Simulation summary

## ordered CdSe₀.₂₅Te₀.₇₅ (P3m1, trigonal), under biaxial strain of +1% in the (0001) plane
GGA-PBE results
calculated bandgap energy: 0.33 eV

## NiCs₄As₂Cl₁₂ (R-3m, rhombohedral)
GGA-PBE results
calculated bandgap energy: 0.93 eV

## NaAu₂ (Fd-3m, cubic), cell parameters taken from Au₂Pb
r²SCAN results
calculated bandgap energy: 0.00 eV

## BiPbSbTe₄ (I-4m2, tetragonal), at a pressure of 1 GPa
r²SCAN results
calculated bandgap energy: 0.00 eV

## TaWN2 (P3m1), +3% biaxial strain in the (11-20) plane
GGA-PBE results
calculated bandgap energy: 0.00 eV

## Ti2SiGe (Pmmm), +1.5% biaxial strain in the (001) plane, other dimensions held
GGA-PBE results
calculated bandgap energy: 0.00 eV

## Ga3B3N5P (P-6m2)
HSE06@PBE results
calculated bandgap energy: 0.53 eV

## tricalcium tungstate (Ca₃WO₆) (R-3, rhombohedral), under biaxial strain of +2% in the (0001) plane
GGA-PBEsol results
calculated bandgap energy: 3.32 eV
observed: unstrained Ca3WO6 (P21/c): band gap 3.6 eV (powder, diffuse reflectance)

## cubic barium dichloride, +1.5% uniaxial strain parallel to [001]
HSE06@PBE results
calculated bandgap energy: 6.67 eV

## Ti₂CaSr₂O₇ (I4mm, tetragonal)
PBEsol0 results
calculated bandgap energy: 3.99 eV

## lead zirconate titanate 50/50 (Pb₂ZrTiO₆) (P4mm, tetragonal), under biaxial strain of +1.2% in the (001) plane
LDA results
calculated bandgap energy: 1.71 eV

## AuCsSe (Cmcm, orthorhombic), under biaxial strain of +2.25% in the (001) plane
r²SCAN results
calculated bandgap energy: 2.05 eV

## PbHgS2 (I4/mcm)
PBE0 results
calculated bandgap energy: 1.06 eV

## indium(II) telluride (InTe), ultrathin sheet, cell parameters taken from InSe
WC results
calculated bandgap energy: 1.05 eV

## Hf₂SrBaO₆ (P4/mmm, tetragonal), under biaxial strain of +1.6% in the (001) plane
HSE06@PBE results
calculated bandgap energy: 5.27 eV

## Ga2AlN3 (P63mc), +2.25% shear strain between [0001] and [11-20]
PBE0@PBE results
calculated bandgap energy: 4.48 eV
observed: Ga2AlN3 (alloy, P63mc): band gap 4.09 eV (film, photoluminescence peak)

## Ge3As5 (R3m), at 1 GPa
r²SCAN results
remark: doubtful: it relaxed to a cell whose proportions differ from the given one's by over 8%
calculated bandgap energy: 0.00 eV

## open-framework Si (Si24) (Cmcm)
LDA (VWN) results
calculated bandgap energy: 0.41 eV
observed: band gap 1.29 eV (powder, optical absorption edge)

## spinel CdAl2O4 (Fd-3m)
WC results
calculated bandgap energy: 2.65 eV

## NiFeW₆ (Pm-3, cubic)
GGA-PBE results
calculated bandgap energy: 0.00 eV

## 6R-PbI2 (R-3m)
rev-vdW-DF2 results
calculated bandgap energy: 2.16 eV
observed: PbI2 (hexagonal, P-3m1): band gap 2.32 eV (298 K)

## B₂S₂Te (I4₁md, tetragonal), at a pressure of 4.5 GPa
GGA-PBEsol results
calculated bandgap energy: 1.72 eV

## Ru2Ni (P-3m1)
LDA results
calculated bandgap energy: 0.00 eV

## In2SeS (P63mc)
PBE+D2 results
calculated bandgap energy: 0.59 eV

## B8 FeO (P63/mmc)
LDA results
calculated bandgap energy: 0.00 eV

## rock-salt magnesium monosulfide (Fm-3m, cubic)
PBE0@PBE results
calculated bandgap energy: 4.54 eV

## Sr2TiSnO6 (Fm-3m)
GGA-PBEsol results
calculated bandgap energy: 3.16 eV

## PtCrTe₄ (P2/m, monoclinic)
HSE results
calculated bandgap energy: 0.00 eV

## NbTaO₅ (P2/m, monoclinic), under biaxial strain of +2.4% in the (001) plane
HSE06@PBE results
calculated bandgap energy: 4.42 eV

## Ni₇Fe₃Mn₂ (Fmmm, orthorhombic)
r²SCAN results
calculated bandgap energy: 0.00 eV

## In2BAlN4 (I-4), -2% biaxial strain in the (001) plane
HSE results
calculated bandgap energy: 2.70 eV

## cadmium dichloride (CdCl₂) (R-3m, rhombohedral), -0.75% uniaxial strain parallel to [1-100]
HSE06@PBE results
calculated bandgap energy: 4.73 eV
observed: unstrained CdCl2 (R-3m): band gap 6.4 eV (single crystal, near-normal-incidence reflectance)